First-principles data

compound; symmetry; theory; result; measured
cubic LaO2; Fm-3m, No. 225; DFT-PBE; "density 5.91 g/cm³; energy above competing phases 256 meV/atom; cohesive energy 6.13 eV/atom; states at Fermi level 1.03 per eV per atom"; -
orthorhombic URbF6; Cmme, No. 67; r²SCAN+rVV10; energy of formation -3.72 eV/atom; URbF6 (C2/m): formation enthalpy -2720 kJ/mol (298.15 K, solution calorimetry)
tetragonal Fe3CoCaNa3O8; P-4, No. 81; DFT-r2SCAN; net moment 0.12 μB/atom; -
arsenopyrite-type FeAsTe; -; DFT-r2SCAN; net moment 0.00 μB/atom; -